Calculated properties

compound, space group, system, method, remark, result, experimental value
Cd3ZnO4, Pmn21, -, r2SCAN+rVV10, -, calculated E_gap 0.00 eV, "Cd3ZnO4 (alloy, Fm-3m): optical gap = 2.8 eV"
Ni6Ho3Ge2, "Im-3m, #229", -, r²SCAN, 4f moments left out, magnetization M 0.00 μ_B/atom, -
MgH2, P-3m1, -, r2SCAN+rVV10, -, magnetization M 0.00 μ_B/atom, -
Sr3Na2O4 (0001) surface, "R-3m, #166", -, r2SCAN+rVV10, -, semi-local DFT electron affinity (EA) -1.12 eV; E_vac − E_VBM (semilocal DFT) 2.65 eV, -
SnIn2Ru, "P42/mnm, #136", -, r²SCAN, -, shear modulus G 46 GPa; Young's modulus of elasticity 118 GPa, -
SrSnS2, R-3m, -, r²SCAN, -, average volume per atom 26.5 Å^3/atom, -
NaPtGa2, Cmcm, -, HSE06, -, calculated E_gap 0.00 eV, -
NiSr6Ba23O30, "P1, #1", -, PBE0, -, formation energy -2.56 eV/atom, -
indium sesquiselenide (In2Se3), "P-3m1, #164", -, r2SCAN+rVV10, -, density ρ 5.99 g/cm3; formation energy with respect to competing phases 20 meV per atom; cohesion energy 3.33 eV/atom, In2Se3 (hexagonal): density = 5.8 g/cm³ (298 K); In2Se3 (phase not stated): cohesive energy = 3.05 eV per atom (heats of formation)
Ga2Se2S, "R3m, #160", -, r2SCAN+rVV10, -, formation energy -0.64 eV/atom, -
In2Pt3, "Pnma, #62", -, r²SCAN, -, formation energy -0.55 eV/atom, -
CoHf2 (111) surface, "Fd-3m, #227", no spin, r²SCAN, -, surface formation energy 2.04 J m⁻², -
BiLa2TlO7, "Imma, #74", -, r²SCAN, -, density ρ 7.95 g/cm3; formation energy with respect to competing phases -18 meV per atom; cohesion energy 5.15 eV/atom, -
MgCaAsI, "R-3m, #166", -, r2SCAN+rVV10, -, formation energy -1.40 eV/atom, -
Na5In2SbTe4S4, P2, -, r²SCAN, -, average volume per atom 29.6 Å^3/atom, -
Sc8Rb3S12 (101) surface, "C2/m, #12", -, r2SCAN+rVV10, -, vacuum work function 2.80 eV, -